Calculations on AlBNP (space group P3m1) (-0.5% strain applied along the [1-100] axis) with DFT (PBEsol) yield a volume of 11.4 Å³/atom.
With PET-OMAD-S (machine-learned potential), we obtain for BePd₂ intermetallic (space group I4/mmm) an elastic constant C44 of 69.34 GPa, a Poisson's ratio (Hill average) of 0.328, a longitudinal speed of sound in a polycrystal of 5.245 km/s, a transverse speed of sound in a polycrystal of 2.651 km/s and an elastic Debye temperature of 385.1 K.
When unstrained ScNiSb (F-43m) is measured, a = 6.07 Å (X-ray diffraction). Calculations on half-Heusler ScNiSb (+1% isotropic strain within the (111) plane) with DFT (PBEsol) yield a lattice constant a of 6.063 Å, a density of 6.718 g/cm³, a mean distance to the nearest neighbour of 2.602 Å, a shortest distance from Sc to its first shell of neighbours of 2.600 Å, a longest distance from Sc to its first shell of neighbours of 2.634 Å and a strain normal to the (111) plane of -0.639 %.
Calculations on ScP₂ (scandium phosphide) (space group P6/mmm) with r2SCAN+D3(BJ) yield a resistivity times mean free path, ρλ (in the basal plane) of 6.091 10⁻¹⁶ Ω m² and a resistivity times mean free path, ρλ (along c) of 15.75 10⁻¹⁶ Ω m².
Calculations on NaNGeO (space group R3m) with r2SCAN meta-GGA yield a volume of 17.4 Å³/atom.
Calculations on Ti₂CSn MAX phase (space group P6₃/mmc) (-1% strain applied along the [0001] axis) with PET-OMat-S (machine-learned potential) yield an energy relative to the unstrained cell of 1.369 meV/atom and a uniaxial stress, positive in tension of -2.807 GPa.
With DFT (PBE), we obtain for TaInN₂ (tantalum indium nitride) (space group P3m1) a theoretical smallest direct gap of 0.380 eV.
Calculations on rock-salt barium selenide with DFT-LDA yield a hole mass (harmonic mean over directions) of 0.431 m_e.